NbN in Fm-3m / revTPSS / volume: 11 A^3/atom; vs lab value: volume = 10.52 Å³/atom (diffraction)
CdAs2 in I4122, +1% biaxial strain in the (001) plane / PW91 (remark: without LO-TO splitting) / highest phonon wavenumber at q = 0 (without LO–TO splitting): 251 1/cm
TaSe2, nanosheet / LDA (remark: without LO-TO splitting) / highest phonon wavenumber at q = 0 (without LO–TO splitting): 271 1/cm
MnSe in F-43m, spins alternating (111) planes / AM05 / net spin moment: 0.0 μ_B/atom
In8TeSSe6 in R3m, -1% biaxial strain in the (0001) plane / PBE+D3(BJ) / a-axis length: 8.018 Å / lattice parameter c: 25.32 Å / crystallographic density D_x: 5.484 g/cm^3 / mean nearest-neighbour distance: 2.638 Å / d_min(Te–first shell): 2.808 Å / first-shell Te bond distance (max.): 2.808 Å
In2TeSe in Cm / optB88-vdW / E_f: -0.4 eV/atom
Y2Si2O7 in P21/m / PBE / theoretical bandgap: 5.2 eV
PbZnS2 in P3m1, on the lattice of HgZnS2 / PET-MAD-S 1.6 (machine-learned potential) / lowest Γ-point phonon frequency excluding acoustic modes (imaginary reported as negative): -31.71 1/cm
Ge3Si in R3m, -1.5% biaxial strain in the (0001) plane / PBE0@PBE / theoretical bandgap: 1.4 eV
InAlN2 in R3m, on the lattice of InGaN2 / HSE06 / theoretical bandgap: 1.8 eV; vs lab value: Al0.5In0.5N (alloy, wurtzite, P63mc): optical gap = 2.56 eV (film, sputtered on sapphire, degenerate n-type 10^20-10^21 cm-3, Burstein-Moss shifted)
Sn2SiC2 in R3m / LDA / E_f: 1.1 eV/atom
simple cubic As / PBE / volume: 20 A^3/atom; vs lab value: As (R-3m): volume = 21.30 Å³/atom (4 K, diffraction)
SnSi3 in P-4m2, +1% biaxial strain in the (110) plane / SevenNet-0 (machine-learned potential) (remark: without LO-TO splitting) / highest phonon wavenumber at q = 0 (without LO–TO splitting): 410 1/cm
Bi2ScAlO6 in P-6m2 / PBEsol / lowest Γ-point phonon frequency excluding acoustic modes (imaginary reported as negative): 47.95 1/cm / one-third of the trace of the high-frequency dielectric tensor: 5.680 / zero-frequency electronic refractive index (directional average): 2.383
HfMo3N4 in Cmmm / vdW-DF-C09 / mean density of states in a window of roughly ±0.2 eV centred on E_F: 0.674 states/eV per atom
TaO2F in P42/mmc, at 4.5 GPa / WC / theoretical direct band gap: 2.486 eV; vs lab value: TaO2F (Pm-3m) at ambient pressure: optical gap = 4.1 eV (powder, diffuse reflectance)